First-principles data

Formula; Space group; Functional; Remark; Result; measured
Ta2O3; R-3; r²SCAN; -; formation energy -2.6 eV per atom; -
orthorhombic K2CdSn; Cmcm, #63; r²SCAN; -; volume 38 Å³ per atom; -
orthorhombic LaMn2CAs; Cmcm, #63; r²SCAN; -; magnetic moment 0.0 μB per atom; -
monoclinic strontium metaphosphate; Pc, #7; r²SCAN; -; volume 14 Å³ per atom; SrP2O6 (P21/c): volume = 13.76 Å³/atom (diffraction)
rhombohedral CsIrS2; R-3m, #166; HSE06; -; calculated least direct gap 2.48 eV; -
monoclinic Li3IrO4; P2/c, #13; PBE; -; volume 9 Å³ per atom; -
orthorhombic VIrB; Pnma, #62; r²SCAN; -; "density 12.51 g/cm³; energy above competing phases 190 meV/atom; cohesive energy 6.52 eV/atom; states at Fermi level 0.67 per eV per atom"; -
orthorhombic Ra3SnO4(O2); Cmmm, #65; PBEsol, harmonic; -; "lowest optical phonon at Γ (negative if imaginary) by PBEsol 38 cm⁻¹; highest phonon at Γ without the LO shift by PBEsol 965 cm⁻¹; lowest phonon among the waves that double the cell (negative if imaginary) by PBEsol 27 cm⁻¹; most imaginary phonon (negative, or 0 if there is none) by PBEsol 0 cm⁻¹; top of the phonon spectrum by PBEsol 976 cm⁻¹; mean phonon frequency by PBEsol 240 cm⁻¹"; -
rutile-type nickel fluoride; -; r2SCAN+U; -; "density 4.80 g/cm³; energy above competing phases -463 meV/atom"; density = 4.7 g/cm³ (298 K)
rhombohedral Gd2Co6Ni11; R-3m, #166; PBE; -; "density 9.01 g/cm³; energy above competing phases 57 meV/atom; cohesive energy 4.88 eV/atom; states at Fermi level 0.95 per eV per atom"; -
monoclinic Sr2MnWO6; P21/c, #14; PBEsol; -; volume 13 Å³ per atom; volume = 12.92 Å³/atom (diffraction)
NiAs-type barium oxide; P63/mmc, #194; r²SCAN; -; calculated least direct gap 2.93 eV; BaO (NaCl type, Fm-3m): smallest direct gap = 3.98 eV (single crystal, 2 K, direct gap at X point)
tetragonal LiAuO2; I4122, #98; r²SCAN; -; bulk modulus 105 GPa; -
tetragonal HoCd2Si2; I4/mmm, #139; r²SCAN; -; formation energy -0.2 eV per atom; -
GdPtZn2Ga2; Cmcm; r2SCAN+rVV10; -; volume 18 Å³ per atom; -
Be(NH2)Br; C2221; HSE06; -; calculated band gap 6.3 eV; -
Cs3RhO3; P-1; r²SCAN; the magnetic order is undecided; "largest atomic moment 0.99 μB; lead of parallel spins over the best other order 1 meV per magnetic atom"; -
tetragonal CaRu2Ge2; P4/nmm, #129; r²SCAN; -; "density 7.16 g/cm³; energy above competing phases 59 meV/atom; cohesive energy 4.99 eV/atom; states at Fermi level 0.45 per eV per atom"; -
Zr3Bi; Pm-3m; PBE; -; formation energy -0.2 eV per atom; -
hexagonal CaEu2H6; P-62m, #189; r²SCAN; -; formation energy -0.7 eV per atom; -
B2 ScAg; -; PBE; -; volume 20 Å³ per atom; volume = 19.86 Å³/atom (diffraction)
tetragonal calcium carbide; I4/mmm, #139; r²SCAN; -; volume 16 Å³ per atom; CaC2 (P-1): volume = 16.32 Å³/atom (diffraction)
orthorhombic LuB2C4; Pmma, #51; r²SCAN; -; magnetic moment 0.0 μB per atom; -
orthorhombic RuSbAs; Pmn21, #31; r²SCAN; -; "density 8.61 g/cm³; energy above competing phases 23 meV/atom; cohesive energy 4.25 eV/atom"; RuSbAs (loellingite, Pnnm): density = 8.45 g/cm³ (298 K)
tetragonal MnSnO4; I41md, #109; a study of an altermagnet's splitting in HSE06 (with r2SCAN+U's k-mesh correction); from a coarse k-mesh; mean altermagnetic splitting in HSE06 0.032 eV; -
tetragonal Rb2NpO4; I4/mmm, #139; PBE; -; "density 5.82 g/cm³; energy above competing phases -108 meV/atom; cohesive energy 5.20 eV/atom"; -
tetragonal Li4WO5; I4, #79; HSE06 with spin-orbit coupling; -; "valley splitting of the valence edge in HSE06 4 meV; excess of the least direct gap over the band gap with spin-orbit coupling in HSE06 0.05 eV"; -
cubic ScNi4Au; F-43m, #216; r²SCAN; -; "shear modulus 85.4 GPa; Young's modulus 221 GPa"; -
tetragonal CaBiO2I; I4mm, #107; G0W0 with spin-orbit coupling; -; calculated band gap 3.2 eV; -
tetragonal BaSrSnO4; P4/nmm, #129; HSE06; -; "bulk modulus in HSE06 116 GPa; shear modulus in HSE06 63 GPa; Young's modulus in HSE06 160 GPa"; -
wurtz-stannite AgCd2GaS4; -; HSEsol; -; magnetic moment 0.0 μB per atom; -
rhombohedral ordered TlI0.5Br0.5; R-3m, #166; r²SCAN; -; electronic permittivity by r2SCAN 5.20; -